{"compound": "AsCu3Mg2", "space_group": "R-3m, rhombohedral", "method": "DFT-r2SCAN", "theoretical band gap [eV]": 0.0}
{"compound": "Br3CsSn", "space_group": "R-3c, rhombohedral", "method": "GW (G0W0@PBEsol)", "theoretical band gap [eV]": 1.4}
{"compound": "P2PbZn", "space_group": "P-4m2, tetragonal", "system": "at the lattice parameters of ZnSnP2", "method": "LAK", "remark": "doubtful: the gap is so narrow that the bands may be crossed or inverted", "theoretical band gap [eV]": 0.1}
{"compound": "BeBiCa2Sb", "space_group": "Cmc2_1, orthorhombic", "method": "DD-PBE0", "theoretical band gap [eV]": 0.7}
{"compound": "Si", "space_group": "P2_1/m, monoclinic", "system": "under 6 GPa pressure", "method": "r2SCAN0", "theoretical band gap [eV]": 1.5, "expt.": "Si (crystalline, Fd-3m) at ambient pressure: band gap = 1.1 eV"}
{"compound": "Zr3N4", "space_group": "R-3m", "system": "+1.6% biaxial strain in the (0001) plane, other dimensions held", "method": "evGW0@r2SCAN", "theoretical band gap [eV]": 1.7, "expt.": "unstrained Zr3N4 (cubic Th3P4 type, I-43d): band gap = 1.6 eV (direct; spectroscopy combined with theory, soft X-ray spectroscopy)"}
{"compound": "PbSe2", "space_group": "I4/mcm, tetragonal", "method": "DFT-r2SCAN", "remark": "doubtful: the gap is so narrow that the bands may be crossed or inverted", "theoretical band gap [eV]": 0.1}
{"compound": "AlMgSr", "space_group": "P4/nmm, tetragonal", "method": "DFT-HSE06", "theoretical band gap [eV]": 0.0}
{"compound": "orthorhombic Br3CsPb", "method": "HISS", "theoretical band gap [eV]": 4.0}
{"compound": "RbAu", "space_group": "P-6m2", "system": "on the lattice of CsAu", "method": "DD-r2SCANH", "theoretical band gap [eV]": 3.3}
{"compound": "Cd3Hg3S4Se2", "space_group": "Cm, monoclinic", "method": "HSE12", "theoretical band gap [eV]": 1.4}
{"compound": "LaNa2S3ScSe", "space_group": "Pm, monoclinic", "system": "at the lattice parameters of Na2YScSeS3", "method": "PBE0", "theoretical band gap [eV]": 3.3}
{"compound": "Pt2S5SeTi", "space_group": "P3m1, trigonal", "method": "HSE06+D3(BJ)", "theoretical band gap [eV]": 0.3}
{"compound": "FrLi3S2", "space_group": "P-3m1", "system": "+1% biaxial strain in the (10-10) plane", "method": "DD-PBE0", "theoretical band gap [eV]": 4.9}
{"compound": "NbRuMo4", "space_group": "Cmmm", "method": "HISS", "theoretical band gap [eV]": 0.0}
{"compound": "Ag3PS4", "space_group": "Pmn2_1, orthorhombic", "system": "(100) plane strained biaxially by -0.5%", "method": "HISS", "theoretical band gap [eV]": 2.9, "expt.": "unstrained Ag3PS4 (Pmn21): optical gap = 2.43 eV (at room temperature, by diffuse reflectance)"}
{"compound": "Ba3O2Se", "space_group": "P-3m1", "method": "TASK", "theoretical band gap [eV]": 2.9}
{"compound": "In2CuGa3O6", "space_group": "C2/m", "system": "-1.5% biaxial strain in the (001) plane", "method": "DFT-HSE06", "theoretical band gap [eV]": 0.0}
{"compound": "Zr3Se4TeS", "space_group": "Cm", "method": "N12-SX", "theoretical band gap [eV]": 0.9}
{"compound": "S2Sn", "space_group": "Fd-3m, cubic", "method": "RS-DDH", "theoretical band gap [eV]": 2.3, "expt.": "S2Sn (phase not stated): band gap = 2.18 eV (bulk)"}
{"compound": "Co4AlSi3", "space_group": "Im-3m", "method": "PBEsol+SOC", "theoretical band gap [eV]": 0.0}
{"compound": "Ca3Cu2P4Zn2", "space_group": "P-3m1, trigonal", "method": "DFT-HSE06", "theoretical band gap [eV]": 0.8}
{"compound": "Ag3AsS4", "space_group": "I-42m", "method": "TM", "theoretical band gap [eV]": 0.6}
{"compound": "Zn3S2Se", "space_group": "Imm2", "method": "evGW0@PBEsol", "theoretical band gap [eV]": 3.1}
{"compound": "AlAs4BIn2", "space_group": "Amm2, orthorhombic", "method": "r2SCAN+rVV10", "theoretical band gap [eV]": 0.0}
{"compound": "BaMgS2O8", "space_group": "R-3", "method": "HSE12", "theoretical band gap [eV]": 8.7}
{"compound": "Cu2Sn2Sr", "space_group": "C2/m, monoclinic", "system": "ε_[001] = +1%, uniaxial", "method": "DFT-HSE06", "theoretical band gap [eV]": 0.0}
{"compound": "C2Cl4S2", "space_group": "P2_1/c, monoclinic", "system": "under 6 GPa pressure", "method": "GW (G0W0@HSE06)", "theoretical band gap [eV]": 5.0}
{"compound": "ordered ZnSe0.8Te0.2", "space_group": "C2/m, monoclinic", "method": "HISS+SOC", "theoretical band gap [eV]": 0.0}
{"compound": "Ti3P4", "space_group": "Pnma", "method": "r2SCAN+SOC", "theoretical band gap [eV]": 0.0}
{"compound": "GeLi2", "space_group": "Cmcm, orthorhombic", "method": "DFT-HSE06", "theoretical band gap [eV]": 0.0}
{"compound": "CGaSc2Zr", "space_group": "P4/mmm, tetragonal", "method": "SCAN", "theoretical band gap [eV]": 0.0}